Computed values

Task: estimate the DFT-HSE06 result for ordered Ba₀.₅Ca₀.₅Al₂O₄ (Pm) ((100) in-plane biaxial strain of -2.25%).
Answer: lattice parameter a 5.684 angstrom, b 3.742 angstrom, cell parameter along the c axis 7.284 angstrom, D_calc 4.499 g cm⁻³, ⟨d_NN⟩ 1.954 angstrom and shortest Ca nearest-neighbour distance 2.451 angstrom

Task: estimate the DFT-r2SCAN result for Cu3AgNb4O12 (P1) (at 5 GPa).
Answer: lattice parameter a 5.179 angstrom, b 5.578 angstrom, cell parameter along the c axis 7.669 angstrom, D_calc 6.479 g cm⁻³, ⟨d_NN⟩ 1.931 angstrom and shortest O nearest-neighbour distance 1.870 angstrom

Task: estimate the DFT-HSE06 result for ordered Mg₀.₂₅Cd₀.₇₅Se₀.₂₅Te₀.₇₅ (Amm2).
Answer: lattice parameter a 4.552 angstrom, b 9.093 angstrom, cell parameter along the c axis 12.84 angstrom, D_calc 5.144 g cm⁻³ and ⟨d_NN⟩ 2.730 angstrom

Experiment gives PuGe3 (Pm-3m) a = 4.223 Å (cubic) and a density of 10.07 g/cm³ (AuCu3 type, X-ray).
Q: What does DFT-PBEsol give for PuGe₃ (Pm-3m) (remark: not the ground state)?
A: The lattice parameter a is 4.182 angstrom, the D_calc is 10.48 g cm⁻³ and the ⟨d_NN⟩ is 2.957 angstrom.

When Pd2V (Immm) is measured, a = 2.75, b = 3.751, c = 8.25 Å (diffraction, on the paper's own axes).
Task: estimate the DFT-r2SCAN result for Pd₂V (Immm) ((010) in-plane biaxial strain of +2%).
Answer: lattice parameter a 2.774 angstrom, b 3.667 angstrom, cell parameter along the c axis 8.420 angstrom, D_calc 10.22 g cm⁻³, ⟨d_NN⟩ 2.666 angstrom and shortest Pd nearest-neighbour distance 2.666 angstrom

Q: What does r²SCAN+D3(BJ) give for InSbSeTe₂ (R3m) (under 4 GPa)?
A: The lattice parameter a is 4.103 angstrom, the cell parameter along the c axis is 28.21 angstrom, the D_calc is 6.912 g cm⁻³, the ⟨d_NN⟩ is 2.879 angstrom, the shortest Te nearest-neighbour distance is 2.836 angstrom and the first-shell Te bond distance (max.) is 2.923 angstrom.

Task: estimate the DFT-r2SCAN result for AgCu₄Ir (P3m1).
Answer: lattice parameter a 2.651 angstrom, cell parameter along the c axis 12.92 angstrom, D_calc 11.70 g cm⁻³, ⟨d_NN⟩ 2.560 angstrom, shortest Ir nearest-neighbour distance 2.632 angstrom and first-shell Ir bond distance (max.) 2.929 angstrom

Q: What does DFT-r2SCAN give for GaInFe₆B (P-6) (FM)?
A: The lattice parameter a is 6.640 angstrom, the cell parameter along the c axis is 2.949 angstrom, the D_calc is 7.823 g cm⁻³ and the ⟨d_NN⟩ is 2.289 angstrom.